DFT results

| crystal | symmetry | system | method | remark | result | experimental value |
|---|---|---|---|---|---|---|
| YNiSb | F-43m | +2.4% biaxial strain in the (001) plane | HSEsol | - | calculated E_g 0.30 eV | - |
| tetragonal CaCu2Si2 | I4/mmm | - | GGA-PBEsol | - | mean density of states in a window of roughly ±0.2 eV centred on E_F 0.303 states/eV per atom; direction-averaged Drude plasma frequency 5.912 eV; basal-plane Drude plasma energy ħω_p 5.524 eV; intraband plasma frequency ω_p (E ∥ c) 6.620 eV; direction-averaged ρλ 11.97 10⁻¹⁶ Ω m²; basal-plane resistivity scaling figure of merit (ρ_0λ) 13.70 10⁻¹⁶ Ω m² | - |
| B2 ScRu | Pm-3m | - | r²SCAN | - | bulk modulus 151 GPa | - |
| In | I4/mmm | +4.5% shear strain between [001] and [100] | GGA-PBEsol | doubtful: the k-mesh, or the interpolation on it, may be too coarse | direction-averaged Drude plasma frequency 10.80 eV; direction-averaged ρλ 6.910 10⁻¹⁶ Ω m² | unstrained In (I4/mmm): plasma energy 10.9 eV (unrestricted Drude plus two-Lorentz fit) |
| fcc silver | - | (001)-plane biaxial strain: -0.75% | SCC-DFTB (tight binding) | - | average volume per atom 19.2 Å3/atom | unstrained Ag (Fm-3m): volume 17.06 Å³/atom (diffraction) |
| AlH3 | R-3c | - | GGA-PBE | - | average volume per atom 8.6 Å3/atom | AlH3 (Pnnm): volume 9.52 Å³/atom (293 K, diffraction) |
| hexagonal ScAuO2 | P63/mmc | - | revTPSS | - | effective mass of electrons 0.60 m_0 | - |
| tetragonal AgAuI2 | I4/mcm | - | r²SCAN | - | mean density of states in a window of roughly ±0.2 eV centred on E_F 0.488 states/eV per atom | - |